Calculated properties

(11-20)-oriented EuGe2-type SrGe2 surface, 12.5 Å film by GGA-PBE => E_vac − E_F 3.53 eV
S1 Si1 Zr1 [P4/nmm], Hf_Zr, under -2.4% of biaxial strain in the (001) plane, 1 in 8 by LDA (remark: doubtful: it includes the strain energy of another functional's geometry) => substitution energy 0.25 eV
Se4 Sn1 Zr1 [C2/m], Sn_Zr×, 36-atom cell, from the pure elements by r2SCAN+rVV10 (remark: doubtful: it includes the strain energy of another functional's geometry) => ΔE_f 3.29 eV
3R-WS2 [R3m], sheet, 1 layer by PBEsol+D3(BJ)-ATM+SOC => electron effective mass m* 0.59 m_e
Pb2SSe [R-3m] by HSE => computed direct gap E_g,dir 0.938 eV; vs observed: PbS0.5Se0.5 (alloy, Fm-3m): band gap = 0.33 eV (300 K)
ordered Hg0.5Zn0.5S [P3m1] by Stillinger-Weber (force field) (remark: without LO-TO splitting) => highest-frequency Γ mode without LO–TO splitting 449 1/cm
LuF3 [P-3c1], (0001) surface, 3.4 Å film by PET-MAD-S 1.6+D3(BJ) (machine-learned potential) => E_surf 0.72 J/m²
(110)-oriented B2 NiAl surface [Pm-3m], 6.1 Å film by optB86b-vdW => density of states within about 0.2 eV of the Fermi energy 0.551 states/eV per atom
Al6 Co1 Ni1 Ru1 [P3m1] by PET-OMat-S (machine-learned potential) => cell volume per atom 15.7 Å3/atom
SbSBr [Pnma], Cl substituting for Br, 1 in 8 by HSE06@PBE => computed maximum gap around the Fermi energy 2.357 eV, computed E_LUMO − E_HOMO 2.357 eV; vs observed: undoped SbSBr (Pnma): band gap = 2.2 eV
Al2 Cd3 O8 Sn1 [Cm], Va_Cd× (site 2 of 3), 28-atom cell by WC => computed maximum gap around the Fermi energy 0.888 eV, computed E_LUMO − E_HOMO 0.000 eV
Sc2AuGaTe5 [P3m1], neutral Sc-on-Au antisite, 36-atom cell by rev-vdW-DF2 => density of states within about 0.4 eV of the Fermi energy 0.366 states/eV per atom
Cr1 Ni1 Te2 [P-3m1] by GGA-PBE => heat of formation -0.08 eV atom⁻¹
ordered In0.8Al0.2P0.2As0.8 [R3m] by GGA-PBE => compression modulus 53 GPa
(100)-oriented FeB-type TiSi surface [Pnma], 9.8 Å film by GGA-PBE => average nearest-neighbor distance ⟨d_NN⟩ 2.463 Å, separation of the film's two opposite outermost atomic planes 8.150 Å, shortest interatomic distance 2.385 Å
ordered Sn0.2Ge0.8C [F222] by GGA-PBE => cell volume per atom 13.1 Å3/atom
In1 La1 Pd2 [P6_3/mmc] by GGA-PBEsol => unit-cell edge length a 4.624 Å, cell length c 9.221 Å; vs observed: a = 4.649, c = 9.362 Å (powder X-ray diffraction)
NbWTe4 [Cm], sheet, 4 layers by rev-vdW-DF2 => density of states within about 0.2 eV of the Fermi energy 0.513 states/eV per atom
(010)-oriented Al1 As2 In2 P1 surface [Imm2], 6.2 Å film by SCAN => E_vac − E_CBM 4.44 eV
CdHgZnS3 [Imm2], (010) surface, 7.9 Å film by LDA => IP 5.89 eV
(100)-oriented As1 In3 Sb2 surface [I-4m2], 9.0 Å film by GGA-PBEsol => E_vac − E_CBM 4.01 eV
TiTaSi2 [Immm], (100) surface, 3.6 Å film by GGA-PBE => E_surf 2.03 J/m²
CaF2-type CoSi2, Si_i×, 48-atom cell by GGA-PBE => density of states within about 0.4 eV of the Fermi energy 0.276 states/eV per atom
Al1 Ga2 N3 [P6_3mc], Va_N× (next to 3 Al and 1 Ga), 36-atom cell, from the pure elements by SevenNet-l3i5 (machine-learned potential) => ΔE_f 5.77 eV
F2 Sr1 [I4/mmm], Pb_Sr, under -2.25% of biaxial strain in the (001) plane, 1 in 8 by r²SCAN (remark: doubtful: it includes the strain energy of another functional's geometry) => substitution energy 5.05 eV
ZrPtGe [F-43m], (110) surface, 10.8 Å film by GGA-PBEsol => IP 4.05 eV
Zr, (0001) film, about 13 Å thick, with Ti for the outermost Zr by GGA-PBE => magnetization M 0.33 μB per atom
(010)-oriented Ga2 Te3 surface [Cc], 14.2 Å film by HSE06@PBE => E_vac − E_CBM 4.19 eV
F8 Sn1 Ti1 [Cmmm] by PBE+D3(BJ) => average distance from Ti to its 6 nearest neighbors 1.902 Å
L12 NbCo3 by GGA-PBE (remark: doubtful: it includes the strain energy of another functional's geometry) => heat of formation -0.17 eV atom⁻¹; vs observed: NbCo3 (phase not stated): formation enthalpy = -14.1 kcal/mol, or -0.153 eV/atom (298 K)
ordered Ta0.5Nb0.5N [Imm2] by PET-MAD-S 1.6 (machine-learned potential) => Hill shear modulus 215.4 GPa, VRH Young's modulus 512.1 GPa, VRH Poisson's ratio 0.189, v_L (polycrystal) 6.960 km s⁻¹, transverse wave speed c_T in a polycrystalline solid 4.312 km s⁻¹, Debye temperature Θ_D from the average sound velocity 640.0 K
PtNiGeSi [Pmn21], (100) surface, 3.5 Å film by GGA-PBEsol => average nearest-neighbor distance ⟨d_NN⟩ 2.358 Å, separation of the film's two opposite outermost atomic planes 2.906 Å, shortest interatomic distance 2.319 Å